C6H7ClO4S (P212121): theory against experiment

Volume
- calculated, r2SCAN+rVV10: 10.14 Å³/atom
- experiment: 10.61 Å³/atom (100 K, diffraction)